First-principles data

Task: estimate the r²SCAN result for hexagonal Ta2CsSe4 (P-6m2).
Answer: B_0 45 GPa

Task: estimate the r²SCAN result for cubic LaSr2Sb3O11 (Pn-3).
Answer: B_0 119 GPa

Task: estimate the r²SCAN result for Ca5Ag2Bi (I4/mcm).
Answer: B_0 33 GPa

Q: What does r²SCAN+rVV10 give for monoclinic Bi3SbS6 (P21/m)?
A: The B_0 is 35 GPa.

Q: What does r²SCAN+U give for Mn2In2O7 (Fd-3m)?
A: The B_0 is 219 GPa.
Measurements on Mn2In2O7 (Fd-3m) find a bulk modulus of 240 GPa (powder, high-pressure X-ray diffraction).

Q: What does r²SCAN+rVV10 give for trigonal La2Sr2Se5 (P-3m1)?
A: The B_0 is 32 GPa.

Q: What does r²SCAN+U give for triclinic Sn11Ni10K18O40 (P1)?
A: The B_0 is 98 GPa.

Task: estimate the r²SCAN+rVV10 result for trigonal Sn2HgCaP2 (P-3m1).
Answer: B_0 37 GPa

Task: estimate the r²SCAN result for tetragonal Ni4CoSc4Si (P4/m).
Answer: B_0 120 GPa

Q: What does r²SCAN+U give for rhombohedral Al4Ce4Ca4Ge3SiO24 (R3)?
A: The B_0 is 207 GPa.

Q: What does r²SCAN+rVV10 give for monoclinic SrRb2B3CN2 (C2)?
A: The B_0 is 37 GPa.

Task: estimate the r²SCAN+U+rVV10 result for monoclinic TcWV6Cu4O24 (P21/c).
Answer: B_0 139 GPa

Q: What does r²SCAN+rVV10 give for tetragonal Gd3Si6N11 (P4bm)?
A: The B_0 is 156 GPa.

Task: estimate the r²SCAN+rVV10 result for cubic SnHgAgRh (F-43m).
Answer: B_0 126 GPa

Task: estimate the r²SCAN result for Ba4Sb6O19 (Pn-3).
Answer: B_0 114 GPa

Task: estimate the r²SCAN result for La2ThTa2N6 (I4/mmm).
Answer: B_0 194 GPa